| compound | space group | case | functional | remark | result | experiment |
|---|---|---|---|---|---|---|
| MgGeN2 | I-42d | - | r2SCAN meta-GGA | - | formation energy from the elements -0.71 eV atom⁻¹ | - |
| AlMg3Ba2 | R-3m | Pb_Al, on 1 of 4 sublattice sites | SG4 | - | substitution energy E_sub -0.99 eV | - |
| PtSn3S5Te3 | Cm | Al_Sn (site 1 of 3), on 1 of 6 sublattice sites | optB88-vdW | - | density of states N(E) averaged over approximately EF ± 0.4 eV 0.240 states/eV per atom | - |
| WCa2O5(001) surface | C2 | film thickness 16.1 Å | BLYP | - | ionization potential (IP) 4.88 eV | - |
| K2TaNbO6 | Cm | Hf substituting for Ta, 1 in 4 | r2SCAN meta-GGA | - | substitution energy E_sub 0.92 eV | - |
| AuPtCa4 | - | film, in (101) orientation,, ~12 Å slab cut parallel to the {111} planes of the cubic parent structure | DFT (PBEsol) | - | density of states N(E) averaged over approximately EF ± 0.2 eV 0.351 states/eV per atom | - |
| Ni4PdTi | F-43m | neutral Pd_Ti, 24-atom supercell | HSE06 hybrid DFT | - | density of states N(E) averaged over approximately EF ± 0.4 eV 0.629 states/eV per atom | - |
| ZnV4C2S | P-6m2 | neutral Zn_C, 32-atom supercell | DFT (PBEsol) | - | density of states N(E) averaged over approximately EF ± 0.4 eV 0.630 states/eV per atom | - |
| Ga4GeSb2Te | I-42m | P_Sb, on 1 of 10 sublattice sites | rev-vdW-DF2 | doubtful: it includes the strain energy of another functional's geometry | substitution energy E_sub -0.36 eV | - |
| Ti5N | C2/c | - | DFT (PBEsol) | - | density of states N(E) averaged over approximately EF ± 0.4 eV 0.929 states/eV per atom; frequency of the highest optical mode at Γ in the computed cell 615.0 1/cm | - |
| NiPt3(110) surface | Pmmm | film thickness 6.6 Å | HSE12 | - | calculated bandgap 0.00 eV | - |
| InPd6Mn | P4/mmm | neutral v_In, 32 atoms per supercell, pure elements as reference | r2SCAN+rVV10 | - | formation energy 3.50 eV | - |
| FeZn11Mg4Se8Te8 | P3m1 | - | DFT-LDA | - | maximum spin magnetic moment on a single atom 3.085 Bohr magnetons | - |
| Pd2Pt2Co(110) surface | I4/mmm | film thickness 5.7 Å | PBEsol+DMFT | - | largest persistent d-electron local moment in the paramagnet 1.804 Bohr magnetons; largest instantaneous d-shell moment m_inst 2.012 Bohr magnetons | - |
| FeMnS3(010) surface | P21/m | film thickness 8.1 Å | DFT (PBEsol) | doubtful | E_vac − EF 5.36 eV | - |
| FeZr3(110) surface | P4/mmm | film thickness 6.8 Å | r2SCAN meta-GGA | doubtful | E_vac − EF 3.87 eV | - |
| LiYS2 | I41/amd | (101) surface, 9.7 Å film | DFT (PBEsol) | - | ionization potential (IP) 5.85 eV | - |
| ZrAuCu3Ni | R3m | - | SevenNet-0 (machine-learned potential) | - | formation energy from the elements -0.31 eV atom⁻¹ | - |
| TiTl3OF5 | P1 | Sb_Ti, on 1 of 4 sublattice sites | SevenNet-0 (machine-learned potential) | - | substitution energy E_sub 5.84 eV | - |
| Sc3GeN | Cmcm | Bi_Sc (14-fold site), on 1 of 18 sublattice sites | DFT-LDA | - | density of states N(E) averaged over approximately EF ± 0.4 eV 0.688 states/eV per atom | - |
| β-PbO2 | - | - | DFT (PBEsol) | - | volume per atom 14.2 Å3/atom | volume = 13.87 Å³/atom (diffraction) |
| Sn4SbAs2(101) surface | I-42m | film thickness 10.5 Å | HSE06 hybrid DFT | - | E_vac − EF 4.42 eV | - |
| NpY3Sb4 | Pm-3m | - | PBEsol+SOC | - | calculated bandgap 0.00 eV | - |
| Ca2PtAu | P21/m | (100) surface, 10.8 Å film | optB88-vdW | - | E_vac − EF 2.78 eV | - |
| Al3CuZr3Si2 | P31m | Zn_Al, on 1 of 9 sublattice sites | DFT (PBEsol) | - | substitution energy E_sub 0.38 eV | - |
| HfB12(001) surface | Fm-3m | film thickness 3.7 Å | DFT-LDA | - | calculated bandgap 0.00 eV | - |
| Nb2Pd | Fmmm | (100) surface, 3.6 Å film | DFT (PBEsol) | - | specific surface energy 2.54 J m-2 | - |
| In2Al3N5 | C2 | (100) surface, 10.9 Å film | HSE06 hybrid DFT | - | calculated minimum direct band gap 1.684 eV | - |
| rhombohedral FeLaO3 | R-3c | - | SCAN | doubtful: it includes the strain energy of another functional's geometry | formation energy from the elements -2.81 eV atom⁻¹ | FeLaO3 (Pnma): formation enthalpy = -1351 kJ/mol (compiled experimental thermochemistry) |
| AlFeCu2O4(10-10) surface | P-3m1 | film thickness 7.3 Å | r2SCAN meta-GGA | doubtful: the gap is so narrow that the bands may be crossed or inverted | calculated bandgap 0.04 eV | - |
| Al5Ta4 | I4/mmm | neutral v_Ta, 27-atom host supercell, Ta-rich regime | DFT (PBEsol) | - | formation energy 2.16 eV | - |
| Nb8Ta | - | film, in (100) orientation,, roughly 10 angstroms thick | r2SCAN meta-GGA | - | density of states N(E) averaged over approximately EF ± 0.2 eV 0.862 states/eV per atom | - |